Calculated properties

monoclinic Ru4NiAl5 [C2/m, No. 12] by HSE06 -> mean atomic volume 12.9 Å3/atom
orthorhombic Hf2Zr2CrN5 [Immm, No. 71], antiferromagnetic order between adjacent (110) planes by r²SCAN (remark: doubtful: this method may have relaxed the cell to another structure than the given one) -> total magnetic moment per atom 0.03 μB/atom
rhombohedral Cd4HgSe2Te3 [R3m, No. 160], uniaxial strain ∥ [11-20]: +2.4% by HSE06 -> a 4.517 Å, cell length c 55.13 Å, crystallographic density Dx 5.991 g/cm3, average nearest-neighbour interatomic distance 2.738 Å, shortest Cd nearest-neighbour distance 2.666 Å, longest Cd bond length in the first coordination shell 2.847 Å
monoclinic Hg2Sn2AsSb3 [Cm, No. 8] by PBEsol+D3(BJ) (remark: doubtful: it includes the strain energy of another functional's geometry) -> energy difference ΔE with respect to the C2 ordered configuration 25.87 meV per atom
monoclinic CoNiCu3 [Cm, No. 8] by r²SCAN -> near-Fermi-level density of states (DOS, window half-width ≈ 0.4 eV) 0.574 states/eV per atom, spin polarisation in the vicinity of the Fermi level -49.29 %, largest local spin magnetic moment μ_spin 1.992 μB, energy difference ΔE with respect to the I4mm ordered configuration -0.675 meV per atom
tetragonal Co2PdFe4 [I4mm, No. 107], (110) biaxial strain, ε∥ = +1.6%, ε⊥ = 0 by r²SCAN -> total magnetic moment per atom 2.21 μB/atom
tetragonal Ag2CuNTe4 [P-42c, No. 112] by WC (remark: doubtful: it includes the strain energy of another functional's geometry) -> energy difference ΔE with respect to the I-4 ordered configuration 5.044 meV per atom
Li2PbCrO4 [I-42m] by HSE06 -> formation energy per atom -1.75 eV/atom
cubic Li7Cu [Fm-3m, No. 225] by PBEsol -> computed band gap Eg 0.00 eV
orthorhombic Ag2SnS2Te [Cmc21, No. 36] by r²SCAN -> mean atomic volume 27.2 Å3/atom
Mg2HfGeO6 [R3], +3.6% uniaxial strain along [0001] by PBEsol -> hole effective mass (harmonic mean over directions) 1.496 mₑ, strain energy Es 8.282 meV per atom, longitudinal stress in uniaxial tension (+) or compression (−) 7.364 GPa
Rh2Pd3Pt3 [C222] by HISS -> mean atomic volume 14.5 Å3/atom
tetragonal Mn2Nb5 [I4/mmm, No. 139], in the unit cell of Ta2Nb5 by PBEsol -> total magnetic moment per atom 0.62 μB/atom
Ca2TiRh3 [R-3m], +3.6% biaxial strain in the (11-20) plane by LAK -> near-Fermi-level density of states (DOS, window half-width ≈ 0.2 eV) 0.820 states/eV per atom
rhombohedral CdAl4Sb4Se [R3m, No. 160] by r²SCAN -> a 4.367 Å, cell length c 53.37 Å, crystallographic density Dx 4.443 g/cm3, average nearest-neighbour interatomic distance 2.625 Å
orthorhombic TaW3Ni2 [Cmmm, No. 65] by r²SCAN -> crystallographic density Dx 16.34 g/cm3, average nearest-neighbour interatomic distance 2.566 Å, a 3.334 Å, b lattice parameter 4.224 Å, cell length c 12.27 Å, mean distance between the nickel site and the 14 closest atoms 2.796 Å
tetragonal MoPt5Cu4 [P4/mmm, No. 123], biaxial ε∥ = -2%, (001) plane by SOGGA -> near-Fermi-level density of states (DOS, window half-width ≈ 0.2 eV) 0.793 states/eV per atom
Ru2SiGe [P21] by HSE06 -> computed band gap Eg 0.65 eV; vs observed: RuSi0.5Ge0.5 (alloy, P213): band gap = 0.2 eV (electrical transport)
trigonal RbAgSiF6 [P312, No. 149] by SevenNet-0+D3(BJ) (machine-learned potential) -> bulk modulus K 23 GPa
orthorhombic In3S [Imm2, No. 44] by PBEsol -> mean atomic volume 25.3 Å3/atom
MgHfTiAg [P4mm] by revTPSS -> near-Fermi-level density of states (DOS, window half-width ≈ 0.2 eV) 0.542 states/eV per atom, average Fermi velocity 3.624 10⁵ m/s
BaMgSn2O6 [R3] by mBJ -> electron effective mass 0.41 mₑ
NbNi3 [R-3m] by SevenNet-0 (machine-learned potential) -> formation energy per atom -0.30 eV/atom; vs observed: NbNi3 (Pmmn): formation enthalpy = -130 kJ/mol (give or take 0.049, by calorimetry)
orthorhombic Fe2Pt3Al [Cmmm, No. 65], antiferromagnetic order between adjacent (100) planes by PBEsol -> mean atomic volume 13.6 Å3/atom
Y3Cu2Pd2Ga4 [Cm], +3% biaxial strain in the (001) plane by r²SCAN -> mean atomic volume 18.9 Å3/atom
Te [Pm-3m] by HSE06 -> near-Fermi-level density of states (DOS, window half-width ≈ 0.2 eV) 0.522 states/eV per atom, average Fermi velocity 16.93 10⁵ m/s
LaY5Bi6 [C2/m] by PBEsol -> formation energy per atom -0.97 eV/atom
beta-KrF2 [P42/mnm], at 2 GPa by mTASK -> computed Eg^dir 4.609 eV
orthorhombic Pt2RhCoAl4 [Cmmm, No. 65] by WC -> near-Fermi-level density of states (DOS, window half-width ≈ 0.2 eV) 0.321 states/eV per atom
tetragonal MgCd7Te8 [I-42m, No. 121] by TM -> computed band gap Eg 1.13 eV
Pb4GeS2Se3 [R-3m] by HSE06 -> crystallographic density Dx 7.463 g/cm3, average nearest-neighbour interatomic distance 2.956 Å, a 4.222 Å, cell length c 51.99 Å, mean distance between the germanium site and the 6 closest atoms 2.871 Å
hexagonal La2GaAl2Sn [P-6m2, No. 187], P-6m2-ordered, unlike-pair fraction 62% by PBEsol -> formation energy per atom -0.63 eV/atom